- germanium difluoride (GeF2) [P4_2/mnm, no. 136]: rev-vdW-DF2 formation energy per atom -2.0 eV/atom [experimental value: GeF2 (P212121): formation enthalpy = -157.3 kcal/mol (single crystal, 298 K, fluorine bomb calorimetry)]
- MoVTe4 [P-6m2], +0.75% biaxial strain in the (0001) plane: rev-vdW-DF2 average volume per atom 25 Å3/atom
- MoAl3 [I4/mmm], +1.6% uniaxial strain along [110]: EAM (force field) (remark: doubtful: it relaxed to a cell whose proportions differ from the given one's by over 8%) average volume per atom 17 Å3/atom [experimental value: unstrained MoAl3 (Cm): volume = 15.11 Å³/atom (diffraction)]
- STeW [R3m, no. 160]: r2SCAN+rVV10 average volume per atom 22 Å3/atom
- CoO16V8Zn3 [P1, no. 1]: PBE+U average volume per atom 11 Å3/atom
- CuGeMg2O4 [Cm, no. 8], under uniaxial strain of +0.75% in the [001] direction: r2SCAN+rVV10 D(E) averaged from about 0.2 eV below to about 0.2 eV above EF 0.322 states/eV per atom
- In2NP [P-6m2, no. 187]: LDA (remark: doubtful) D(E) averaged from about 0.2 eV below to about 0.2 eV above EF 0.164 states/eV per atom
- HfO8Si2Sn [I-4m2, no. 119]: PBE Debye temperature from elastic constants 589.5 K
- α-zirconium: MACE-MPA-0 (machine-learned potential) minimum optical phonon frequency ω_min at the Γ point (imaginary modes negative) 63.61 cm-1
- CNTaTi [Cm, no. 8]: PBEsol formation energy per atom -1.2 eV/atom
- MnZnO2 [P1]: r2SCAN+rVV10 largest local spin magnetic moment μ_spin 3.924 μB
- ScAl3O6 [R3]: MACE-MPA-0+D3(BJ) (machine-learned potential) (remark: without LO-TO splitting) top zone-centre optical mode 726 cm-1
- Ir2LiZr [Fm-3m, no. 225], at 2 gigapascals: r2SCAN average volume per atom 15 Å3/atom
- ScZr3 [Pm-3m, no. 221]: revPBE (remark: doubtful) DOS at the Fermi level 1.690 states/eV per atom
- AsBaBiMn [I4/mmm, no. 139]: LDA net magnetic moment μ 0.0 Bohr magnetons per atom
- O2Se2TaV [Cmmm, no. 65]: r2SCAN largest local spin magnetic moment μ_spin 1.843 μB